Computed values

HISS+SOC predicts that AlInGa2O4F4 (Amm2) has a theoretical band-gap energy of 5.27 eV.

HSE predicts that CoNi2 (I4/mmm, #139) (under biaxial strain of +1% in the (001) plane) has a theoretical band-gap energy of 0.00 eV.

GGA-PBEsol predicts that Ga2AlAs3 (I-4m2) (+2% biaxial strain in the (001) plane) has a theoretical band-gap energy of 0.55 eV.

GW (G₀W₀@r2SCAN) predicts that ordered In0.8Al0.2P (I-4m2, #119) has a theoretical band-gap energy of 1.77 eV. In experiments on In0.8Al0.2P (P63mc), the band gap is 1.8 eV (nanostructure, 300 K, broad cathodoluminescence peak assigned to the shell).